Simulation summary

joegoldsteinite (manganese thiochromite) by LAK → mean atomic volume 19.2 Å3/atom; vs experiment: volume = 18.45 Å³/atom (diffraction)
scheelite lithium lutetium fluoride by rev-vdW-DF2 → ΔHf -3.83 eV atom⁻¹
ZnNd2BaO5 (I4/mcm) by HSE06+D3 → optical permittivity ε_opt 4.19
ZnEuGeS4 (Fddd) by DFT-PBE → lattice constant a 12.280 angstrom, b lattice parameter 20.512 angstrom, lattice constant c 20.563 angstrom; vs experiment: a = 12.234, b = 20.398, c = 20.682 Å (296 K, diffraction, on the paper's own axes)
rock-salt yttrium nitride (Fm-3m) by rev-vdW-DF2 → calculated band gap Eg 0.18 eV; vs experiment: band gap = 1.5 eV
InMnCu2 (Fm-3m) by DFT-PBEsol → lattice constant a 6.089 angstrom; vs experiment: a = 6.217 Å (diffraction)
rock-salt rubidium chloride (Fm-3m) by HSEsol → ΔHf -2.09 eV atom⁻¹; vs experiment: formation enthalpy = -435.4 kJ/mol (298 K)
KInTe2O6 (Pnma), single point on the r2SCAN geometry by G0W0@r2SCAN, plus r2SCAN's shift by spin-orbit coupling → calculated minimum direct band gap 5.02 eV
CeRhIn5 (P4/mmm) by PBE0 → Ce spin magnetic moment ms 0.99 μB; vs experiment: ordered moment = 0.8 μB (tetragonal, for Ce)
AlNb4C3 MAX phase by DFT-r2SCAN → bulk modulus B0 226 GPa
YbNaS2 (R-3m) by r2SCANh → calculated minimum direct band gap 1.12 eV
CdSb-type zinc monoantimonide by HSEsol → isotropic shear modulus 36.7 GPa, isotropic Young's modulus 91.4 GPa, effective isotropic Poisson ratio 0.244, C11 108 GPa, C12 35.1 GPa, C13 34.7 GPa; vs experiment: shear modulus = 32.16 GPa (single crystal, 300 K, Hill average of ultrasonic elastic constants), Young's modulus = 80.6 GPa (single crystal, 300 K, Hill average of ultrasonic elastic constants), Poisson's ratio = 0.253 (single crystal, 300 K, Hill average of ultrasonic elastic constants)
GdCd4O(BO3)3 (Cm) by revPBE+D3 → lattice constant a 7.977 angstrom, b lattice parameter 15.812 angstrom, lattice constant c 3.541 angstrom, ∠(a, c) 100.03 degrees
sylvanite AuAgTe4 by vdW-DF3-opt2 (remark: without LO-TO splitting) → highest phonon wavenumber at q = 0 (without LO–TO splitting) 162 cm-1; vs experiment: highest zone-centre phonon = 158 cm⁻¹ (300 K, polarized Raman)
Pd2ZrSn (Fm-3m) by BEEF-vdW → lattice constant a 6.669 angstrom; vs experiment: a = 6.561 Å (cubic MnCu2Al-type full Heusler, 300 K, powder XRD)
full-Heusler InTiNi2 by DFT-HSE06 → Ni spin magnetic moment ms 0.18 μB, Ti spin magnetic moment ms 0.29 μB